hexagonal MnCoGe [P63/mmc], +2.4% biaxial strain in the (10-10) plane, other dimensions held; DFT (LDA); density of electronic states g(E) within roughly 0.2 eV on either side of the Fermi level: 0.901 states/eV per atom; spin polarisation near the Fermi level: -31.23 %; maximum spin magnetic moment on a single atom: 2.958 μ_B [experimental value: MnCoGe (hexagonal Ni2In-type, P63/mmc): ordered moment 2.4 μB (for Mn, NMR)]
Zr4SnPN2 [No. 187]; hybrid DFT (HSE06); density of electronic states g(E) within roughly 0.2 eV on either side of the Fermi level: 0.267 states/eV per atom; Voigt–Reuss–Hill shear modulus: 94.68 GPa; polycrystalline Young's modulus (Hill): 239.2 GPa; elastic stiffness constant C11: 267.0 GPa; elastic stiffness constant C12: 117.1 GPa; elastic stiffness constant C13: 110.8 GPa
half-Heusler MgPtSn; hybrid DFT (HSE06); density of electronic states g(E) within roughly 0.2 eV on either side of the Fermi level: 0.365 states/eV per atom; average band velocity magnitude at EF: 11.37 10⁵ m/s
Ag2LaCu [No. 216]; WC; density of electronic states g(E) within roughly 0.2 eV on either side of the Fermi level: 0.611 states/eV per atom; average band velocity magnitude at EF: 4.645 10⁵ m/s
AuNiSn [No. 129]; MS-B86bl; density of electronic states g(E) within roughly 0.2 eV on either side of the Fermi level: 0.606 states/eV per atom
TaPbP [No. 129]; HSE03; density of electronic states g(E) within roughly 0.2 eV on either side of the Fermi level: 0.327 states/eV per atom
MgLaScIn [No. 216]; r2SCAN+rVV10; density of electronic states g(E) within roughly 0.2 eV on either side of the Fermi level: 0.713 states/eV per atom; average band velocity magnitude at EF: 2.927 10⁵ m/s
VTi2SiC4 [P3m1]; r2SCAN+SOC; density of electronic states g(E) within roughly 0.2 eV on either side of the Fermi level: 0.408 states/eV per atom
Sc2Ni2Si [No. 71], -2.25% biaxial strain in the (001) plane; MS1; density of electronic states g(E) within roughly 0.2 eV on either side of the Fermi level: 0.756 states/eV per atom; E_strain: 14.02 meV/atom; average of the two in-plane principal stresses (tension taken as positive): -6.478 GPa
Mg2CoSn [No. 194]; BLYP; density of electronic states g(E) within roughly 0.2 eV on either side of the Fermi level: 0.558 states/eV per atom
La2Ag4ZnIn3 [No. 38], +4.5% shear strain between [100] and [010]; hybrid DFT (HSE06) (remark: doubtful); density of electronic states g(E) within roughly 0.2 eV on either side of the Fermi level: 0.511 states/eV per atom
Ni2Si [No. 225]; SCAN+rVV10; density of electronic states g(E) within roughly 0.2 eV on either side of the Fermi level: 0.647 states/eV per atom; average band velocity magnitude at EF: 4.405 10⁵ m/s
ZrTaNbSi6 [No. 3]; hybrid DFT (HSE06); density of electronic states g(E) within roughly 0.2 eV on either side of the Fermi level: 0.181 states/eV per atom
Mn2AlGe [No. 107], -1% uniaxial strain along [110]; r2SCAN+rVV10 (remark: doubtful: the average over energy may be far from the value at the Fermi level itself, and can even change the other way); density of electronic states g(E) within roughly 0.2 eV on either side of the Fermi level: 0.577 states/eV per atom
NbSe [P63/mmc]; r2SCAN+SOC; density of electronic states g(E) within roughly 0.2 eV on either side of the Fermi level: 0.728 states/eV per atom; average band velocity magnitude at EF: 4.904 10⁵ m/s
SrMgAg5 [No. 119], +1.5% uniaxial strain along [001]; mBEEF; density of electronic states g(E) within roughly 0.2 eV on either side of the Fermi level: 0.369 states/eV per atom